Computed values

At the r²SCAN level, LiLa2TaO6 [P21/c] shows a static permittivity of 30.4.
According to vdW-DF, bismuth orthotantalate [Cmc2_1] has a volume of 14.7 Å³/atom. In experiments on BiTaO4 (Pnna), the volume is 13.72 Å³/atom (diffraction).
According to r²SCAN, MnFeInGa [Pmmm] (remark: without LO-TO splitting) has a top optical phonon of 223 cm-1.
According to r²SCAN, YMg5Pd3Zn3 [Imm2] has a volume of 17.5 Å³/atom.
At the LDA level, Al3Co4Si4 [I-43m] (at the lattice parameters of Mg3Co4Si4) shows a calculated band gap of 0.00 eV.
At the rVV10 level, Hf4PtS6Se4 [P3m1] shows an energy of formation of -1.31 eV/atom.
According to r²SCAN+D3(BJ)-ATM, Al4Te4BrClI2 [P1] has a volume of 35.7 Å³/atom.
At the HSE level, ScBiO3 [Cc] (-1.5% (100) biaxial strain) shows a calculated band gap of 3.66 eV.
According to PET-OMAD-S (machine-learned potential), LaPd2Au [R-3m] has an energy of formation of -0.60 eV/atom.
According to HSE12s, Y2ScNiCu2Al3 [Amm2] has a density of states within about 0.2 eV of the Fermi level of 0.590 states/eV per atom.
According to PET-OMat-S (machine-learned potential), CrAl [Cmcm] has a lowest optical phonon at the zone centre (negative if imaginary) of -92.60 cm⁻¹.
At the LDA level, K2Sb2SSe3 [P1] shows an elastic Debye temperature of 166.6 K.
According to PET-OMAD-S+D3(BJ) (machine-learned potential), ordered Hf0.5Zr0.5Se5 [Amm2] has an energy of formation of -0.68 eV/atom.
At the r²SCAN level, Lu3As2S [P-3m1] shows a resistivity from phonons at 300 K (in the basal plane) of 17.91 μΩ cm, a resistivity from phonons at 300 K (along c) of 19.49 μΩ cm, an electron-phonon coupling constant λ of 0.271 and an electrons' mean free path at 300 K of 11.49 nm.
According to r²SCAN, Zn3CdS4 [P-43m] has a static permittivity of 8.8.
At the SevenNet-0 (machine-learned potential) level, Cu2CdZrS2Se2 [Fmm2] shows a volume of 23.5 Å³/atom.
At the r²SCAN+rVV10 level, HgCd4SSe4 [R3m] shows a hole mass (harmonic mean over directions) of 0.172 m_e.
At the GGA-PBEsol level, iridium monoboride [P6_3/mmc] shows a resistivity times mean free path, ρλ (along c) of 13.52 10⁻¹⁶ Ω m².
According to GGA-PBEsol, CSi7 [Cm] (remark: without LO-TO splitting) has a top optical phonon of 725 cm-1.
At the r²SCAN+D3(BJ) level, BaSr2SiO5 [Fmmm] shows a calculated band gap of 3.86 eV.
According to GGA-PBEsol, GaAlPSb [P-4m2] (at 1.5 GPa) has a volume of 23.8 Å³/atom.
According to AM05, BaMg2AgZn [I4mm] has a density of states within about 0.2 eV of the Fermi level of 0.705 states/eV per atom.
At the r²SCAN level, D022 VPd3 [I4/mmm] shows a density of states within about 0.2 eV of the Fermi level of 0.812 states/eV per atom, a mean Fermi velocity of 3.342 10⁵ m/s, a spin polarisation near the Fermi level of 42.40 % and a largest spin moment on one atom of 1.472 μB.
According to GGA-PBEsol, WAg2Ni [P4/mmm] has an energy of formation of 0.75 eV/atom.